crystal  symmetry  measured  theory  mean atomic volume [Å³ per atom]
Y2Ag2MgGa2  C2/m  -  GGA-PBEsol  20.6
In2Ga2Se3Te  Pm  -  MACE-MPA-0+D3(BJ) (machine-learned potential)  28.3
rhombohedral Y4PtZn2Al  R-3m, rhombohedral  -  r²SCAN  22.4
Mn3FeNi2  P4/mmm  -  MEAM (force field)  11.8
tetragonal Cs2Rb2Cd4SbAs3  I4mm, tetragonal  -  GGA-PBEsol  31.0
monoclinic Hg4ZnCd5S6Te4  Cm, monoclinic  -  r²SCAN  28.7
tetragonal MnFe2B  I-4, tetragonal  -  PET-OMat-S (machine-learned potential)  9.4
Si2GeO6  C2  -  LDA  12.4
tetragonal gallium orthoniobate (GaNbO4)  I41md, tetragonal  GaNbO4 (C2): volume 12.59 Å³/atom (diffraction)  r2SCAN+rVV10  10.8
orthorhombic La4Cu8Ge2SbP5  Fmm2, orthorhombic  -  MACE-MPA-0 (machine-learned potential)  17.9
orthorhombic MgPb3S3Se  Amm2, orthorhombic  -  HSE  25.2
rhombohedral CaIn2PbBr6  R3, rhombohedral  -  SevenNet-0 (machine-learned potential)  37.6
tetragonal Zr2MoGe2  P4/mbm, tetragonal  -  PET-OMat-S (machine-learned potential)  18.0
monoclinic Cs2CeIBr5  Cm, monoclinic  -  r²SCAN  40.2
triclinic niobium diphosphide (NbP2)  P-1, triclinic  -  MACE-MPA-0 (machine-learned potential)  15.9
rhombohedral Gd2CCl  R-3m, rhombohedral  -  SevenNet-l3i5 (machine-learned potential)  20.4